Crystal & Space group & System & Functional & Result & observed \\
\hline
Ta$_{4}$O$_{5}$ & Cmmm & - & r2SCAN+rVV10 & integrated solar absorptance A$_{sol}$ of an optically flat surface 57 %; negative of the ratio of the real to the imaginary part of the permittivity at 633 nm 0.00; R at 633 nm 43 % & - \\
BPS4 & I-4 & - & r²SCAN & magnetization M 0.0 Bohr magnetons per atom & - \\
HgLi$_{4}$ & I4/m & - & r2SCAN, for the best-conducting or the mean polarisation & energy of the first plasmon for the polarisation of highest conductivity or averaged over polarisations 7.29 eV & - \\
AuAg & P-6m2 & - & anisotropic Eliashberg theory in PBEsol & T$_{c}$ obtained by solving the anisotropic Eliashberg equations 0.0 K & - \\
TiCu$_{2}$K$_{2}$S$_{4}$ & P4$_{2}$/mcm & - & r²SCAN & ΔH$_{f}$ -1.2 eV per atom & - \\
TiAlRbO$_{4}$ & Cm & - & r²SCAN & volume 18 Å³ per atom & - \\
PbK$_{2}$I$_{2}$F$_{2}$ & I4/mmm & - & optB86b-vdW & density 4.51 g/cm³; E$_{hull}$ (compound itself excluded from the hull) 47 meV atom⁻¹ & - \\
Mo$_{3}$Cs$_{2}$P$_{3}$ & P-6m2 & - & r2SCAN+rVV10 & density 5.13 g/cm³; E$_{hull}$ (compound itself excluded from the hull) 80 meV atom⁻¹; cohesive energy 4.26 eV per atom; density of states at the Fermi level 0.58 per eV per atom & - \\
BiAsO4 & I41/a & - & the Bethe-Salpeter equation (on r2SCAN's bands) & BSE binding energy of the lowest singlet exciton 0.284 eV; energy of the first bright exciton relative to the lowest singlet exciton 45 meV; total oscillator strength density of the lowest-lying bright exciton 1.75 per nm³; lowest bright exciton oscillator strength for optimally polarised light 5.2 per nm³ & - \\
CuSrSb & P6$_{3}$/mmc & temperature: 600, bands: hse06 & Boltzmann transport with scattering in proportion to the density of states (r2SCAN's bands fitted to HSE06's, with spin-orbit coupling) & undoped Seebeck coefficient at 600 K (scattering rate proportional to the DOS) 174 uV/K & - \\
BeICl & C2/m & - & r2SCAN+rVV10 & density 3.13 g/cm³; cohesive energy 3.36 eV per atom & - \\
TaRbAs$_{2}$ & I-42d & - & r²SCAN & ΔH$_{f}$ -0.3 eV per atom & - \\
ScICl4 & C2/m & - & r2SCAN+rVV10 & volume 28 Å³ per atom & - \\
TaKOCl$_{4}$ & C2/m & - & r2SCAN, of the electrons alone, at long wavelengths & refractive index (RI) 1.831; optical anisotropy Δn 0.182 & - \\
BaC$_{6}$ & P6/mmm & - & PBEsol & PBEsol orientation-averaged coefficient of linear thermal expansion α at 300 K in the full quasiharmonic approximation 4.5 ppm/K; proportion of the expansion from γ > 0 modes offset by γ < 0 modes at 300 K in PBEsol 12 % & - \\
LuSeF & Pmmn & - & r2SCAN, of the electrons alone & optical anisotropy Δn 0.664; refractive index (RI) 2.074 & - \\
ZnPtSc & Cmcm & - & r2SCAN, harmonic & lowest Γ-point optical phonon frequency (r2SCAN, negative if imaginary) 93 cm^-1; r2SCAN maximum zone-center phonon frequency without the nonanalytic correction 244 cm^-1; min. cell-doubling phonon freq. (r2SCAN, imaginary as negative) 59 cm^-1; most negative vibrational frequency with the r2SCAN meta-GGA (0 if all frequencies are real) 0 cm^-1; highest frequency in the r²SCAN phonon dispersion 249 cm^-1; r²SCAN mean phonon frequency 150 cm^-1 & - \\
ordered Ta$_{0.5}$Nb$_{0.5}$SeCl & P3m1 & - & r2SCAN+D4 & density 6.55 g/cm³ & - \\
Mo$_{2}$Hg$_{2}$O$_{7}$ & P-1 & - & r2SCAN with independent particles and HSE06's gap & ε$_{∞}$ (IPA) 5.72; ν$_{d}$ 12.3; polarization-dependent absorption edge shift 0.31 eV; maximum theoretical power conversion efficiency (PCE) of a solar absorber layer 500 nm thick 2.4 %; optical absorption coefficient α at 589 nm 0.00 per μm & - \\
elpasolite cesium sodium bismuth chloride & - & - & r2SCAN+rVV10 & volume 31 Å³ per atom & volume = 31.87 Å³/atom (298 K, diffraction) \\
PbSr$_{2}$Se$_{3}$ & P-3m1 & - & r2SCAN+rVV10 & static ε$_{r}$ 20 & - \\
ScRu3Si2 & P6/mmm & - & r2SCAN+rVV10 & ΔH$_{f}$ -0.6 eV per atom & - \\
MnP-type iridium monosilicide & - & - & r²SCAN & density 12.95 g/cm³; E$_{hull}$ (compound itself excluded from the hull) -28 meV atom⁻¹; cohesive energy 6.63 eV per atom; density of states at the Fermi level 0.35 per eV per atom & density = 13.065 g/cm³ (X-ray) \\
Ta2O3F4 & P4/m & - & r²SCAN & density 5.34 g/cm³; cohesive energy 6.42 eV per atom & - \\